Computed values

When ordered WS0.5Se1.5 (P3m1) is calculated with HSEsol, the computed widest gap in the density of states around E_F is 1.348 eV and the computed gap between the highest occupied and lowest unoccupied levels is 1.348 eV.
When a neutral indium-on-gallium antisite (In_Ga) in Al2GaInN4 (Pm) (cell size N_atoms = 32) is calculated with HSE06@PBE, the computed widest gap in the density of states around E_F is 3.032 eV and the computed gap between the highest occupied and lowest unoccupied levels is 3.032 eV.
We ran mBJ on Cu3PSe4 (Pmn21) and found that its computed widest gap in the density of states around E_F is 0.612 eV and its computed gap between the highest occupied and lowest unoccupied levels is 0.612 eV. Measurements on it find a band gap of 1.4 eV (powder, 295 K, diffuse reflectance).
We ran BLYP on HfO8Ti2V (Pm) and found that its computed widest gap in the density of states around E_F is 2.518 eV and its computed gap between the highest occupied and lowest unoccupied levels is 0.357 eV.
We ran PBE0@PBE on a neutral Hf vacancy in HfO2 (P42/nmc) (24-atom cell) and found that its computed widest gap in the density of states around E_F is 3.615 eV, its computed gap between the highest occupied and lowest unoccupied levels is 2.082 eV, its total magnetization of the cell is 4 μB and its largest on-site spin moment is 0.403 μB. In the lab, undoped HfO2 (amorphous) shows a band gap of 5.7 eV (electron energy loss spectroscopy).
When a neutral lithium vacancy (V_Li) (site 3 of 8) in Li16NbOP8Ta (R3) (cell size N_atoms = 27) is calculated with DFT-HSE06, the computed widest gap in the density of states around E_F is 2.005 eV, the computed gap between the highest occupied and lowest unoccupied levels is 0.000 eV, the total magnetization of the cell is 1 μB and the largest on-site spin moment is 0.122 μB.
When Al4O8Si (C2/m) is calculated with HSE06@PBE, the computed widest gap in the density of states around E_F is 6.579 eV and the computed gap between the highest occupied and lowest unoccupied levels is 6.579 eV. Experimentally, Al4O8Si (mullite, Pbam) has a band gap of 7.7 eV (single crystal, 2:1-mullite).
When P substituting for O (next to 1 Zr) in Pb2ZrTiO6 (P4mm) (8.33% P) is calculated with DFT-HSE06 (remark: doubtful), the computed widest gap in the density of states around E_F is 2.147 eV, the total magnetization of the cell is 0.000 μB and the largest on-site spin moment is 0.000 μB.
We ran DFT-PBE on sodium-site lithium (Li_Na) in NaNbS2 (P63/mmc) (on 1 of 8 sublattice sites) and found that its computed widest gap in the density of states around E_F is 0.626 eV and its computed gap between the highest occupied and lowest unoccupied levels is 0.626 eV.
We ran DFT (LDA) on a neutral germanium-on-arsenic antisite (Ge_As) in As2Ge2Te5 (P-3m1) (cell size N_atoms = 36) and found that its computed widest gap in the density of states around E_F is 0.237 eV and its computed gap between the highest occupied and lowest unoccupied levels is 0.000 eV.
When oxygen-site fluorine (F_O) (site 1 of 2) in Cs3O8Ta (I-42m) (on 1 of 16 sublattice sites) is calculated with PBE0@PBE (remark: doubtful), the computed widest gap in the density of states around E_F is 3.381 eV.
We ran MS2 on a neutral Sr vacancy in BaSr2Ti3O9 (P-3m1) (30-atom cell) and found that its computed widest gap in the density of states around E_F is 2.309 eV and its computed gap between the highest occupied and lowest unoccupied levels is 0.000 eV.
When ordered In0.5Ga0.5As (P3m1) is calculated with DFT-HSE06, the computed widest gap in the density of states around E_F is 0.548 eV and the computed gap between the highest occupied and lowest unoccupied levels is 0.548 eV. Measurements on In0.5Ga0.5As (alloy, F-43m) find a band gap of 0.75 eV.
When germanium-site arsenic (As_Ge) in ordered Ge0.125Si0.875 (Pm) (on 1 of 4 sublattice sites) is calculated with GFN1-xTB (tight binding), the computed widest gap in the density of states around E_F is 0.358 eV and the computed gap between the highest occupied and lowest unoccupied levels is 0.000 eV.
We ran DFT-r2SCAN on oxygen-site nitrogen (N_O) (site 4 of 4) in Ba2Hf3O9Sr (Cmmm) (on 1 of 18 sublattice sites) and found that its computed widest gap in the density of states around E_F is 2.101 eV and its computed gap between the highest occupied and lowest unoccupied levels is 1.361 eV.
We ran HSE06@PBE on a neutral germanium vacancy (V_Ge) in scheelite GeHfO4 (cell size N_atoms = 24) and found that its computed widest gap in the density of states around E_F is 3.421 eV, its computed gap between the highest occupied and lowest unoccupied levels is 2.041 eV, its total magnetization of the cell is 4 μB and its largest on-site spin moment is 0.430 μB.